| crystal | space group | case | experiment | method | result |
|---|---|---|---|---|---|
| Ta$_{2}$FeB$_{2}$ | #127 | gallium dopant on a boron site, 1 in 12 | - | DFT (r2SCAN) | lattice constant a 5.958 Å; lattice constant c 3.267 Å; mean distance from the doped site to its nearest neighbour 2.062 Å; change in volume per atom 3.095 % |
| C14 TaCo$_{2}$ | - | - | a = 4.797, c = 7.827 Å (α, MgZn2 type, X-ray diffraction) | DFT (r2SCAN) | lattice constant a 4.785 Å; lattice constant c 7.765 Å |
| orthorhombic CsPbBr3 | Pnma | - | a = 8.255, b = 11.759, c = 8.207 Å (diffraction, on the paper's own axes), density 4.86 g/cm³ (orthorhombic) | hybrid DFT (HSE06) | lattice constant a 9.993 Å; lattice constant b 4.633 Å; lattice constant c 17.07 Å; density 4.871 g/cm³; mean distance to the nearest neighbour 3.125 Å; mean distance from Br to its nearest neighbour 3.008 Å |
| Ba2AgAuAs2 | P-6m2 | - | - | DFT (r2SCAN) | lattice constant a 4.599 Å; lattice constant c 9.071 Å; density 7.290 g/cm³; mean distance to the nearest neighbour 2.933 Å; shortest distance between two atoms 2.655 Å |